Simulation summary

We ran MS2 on tetragonal KLaTi2O6 [P4/mmm] and found that its calculated min. direct gap is 2.532 eV. When C40 chromium disilicide (-2.25% biaxial strain in the (0001) plane) is calculated with LDA (remark: without LO-TO splitting), the highest Γ-point phonon frequency is 508 cm^-1. As measured, unstrained CrSi2 (P6422) has a highest zone-centre phonon of 456 cm⁻¹ (single crystal, 295 K, circularly polarised Raman). When tetragonal HfZrTi2O8 [P422] is calculated with PBEsol (remark: without LO-TO splitting), the highest Γ-point phonon frequency is 746 cm^-1. We ran PBEsol on hexagonal titanium aluminide (TiAl) [P-6m2] (-3% biaxial strain in the (0001) plane) and found that its atomic volume is 15.5 Å³/atom. We ran SevenNet-l3i5 (machine-learned potential) on trigonal SnSi5Ge6 [P3m1] (+3% biaxial strain in the (0001) plane, other dimensions held) and found that its elastic strain energy is 19.62 meV per atom and its mean biaxial stress (tension positive) is 4.197 GPa. When monoclinic IrCoSi2 [P21] (+2.4% uniaxial strain along [001]) is calculated with PBE, the calculated bandgap is 0.00 eV. We ran PBEsol on hexagonal Hf3Ru3As2P [P-6] (-3% biaxial strain in the (11-20) plane) and found that its density of states within about 0.2 eV of the Fermi energy is 0.568 states/eV per atom and its mean biaxial stress (tension positive) is -12.13 GPa. When tetragonal silver(I,III) oxide (AgO) [P42/mmc] is calculated with PBEsol, the length of lattice vector a is 3.227 Å, the lattice parameter c is 5.477 Å, the ρ is 7.214 g/cm3, the average nearest-neighbor distance is 2.116 Å, the distance from oxygen to the closest atom in its first coordination shell is 2.116 Å and the longest center-to-vertex distance in the O coordination polyhedron is 2.116 Å. Experiment gives AgO (P21/c) a density of 7.44 g/cm³ (298 K). When trigonal gadolinium oxyselenide (Gd2O2Se) [P-3m1] (+1.5% uniaxial strain along [0001]) is calculated with SevenNet-l3i5+D3(BJ) (machine-learned potential), the lowest optical phonon frequency at Γ (imaginary shown as negative) is 94.43 cm^-1. When tetragonal Rb2HgF4 [I4/mmm] (at 1.5 GPa) is calculated with r²SCAN, the atomic volume is 20.0 Å³/atom. When cubic Laves phase LuAl2 [Fd-3m] is calculated with PBEsol, the atomic volume is 18.9 Å³/atom. We ran PBEsol on face-centered cubic palladium and found that its density of states within about 0.2 eV of the Fermi energy is 2.244 states/eV per atom and its average vF is 2.781 10⁵ m/s.